DFT results

LaTlI (P-3m1)
functional: HSE06+D3
volume per atom: 37.4 Å³/atom

Hf2TiNi (P4/mmm)
functional: DFT-PBEsol
volume per atom: 17.1 Å³/atom

HfZr5In4 (P4/mmm)
functional: DFT-r2SCAN
volume per atom: 22.3 Å³/atom

BaCu2Se2 (Pnma)
functional: DFT-PBEsol
volume per atom: 20.8 Å³/atom
measured: volume 21.75 Å³/atom (diffraction)

Cu2CdSiSSe3 (Cm)
functional: PET-OMAD-S+D3(BJ) (machine-learned potential)
volume per atom: 20.3 Å³/atom

CaMg3F8 (Immm)
functional: DFT-r2SCAN
volume per atom: 12.1 Å³/atom

AlB3N4 (R3m)
functional: PET-MAD-S 1.6 (machine-learned potential)
volume per atom: 7.0 Å³/atom

RbBr (R3m)
functional: PET-OMAD-S+D3(BJ) (machine-learned potential)
volume per atom: 37.6 Å³/atom
measured: RbBr (Fm-3m): volume 40.65 Å³/atom (diffraction)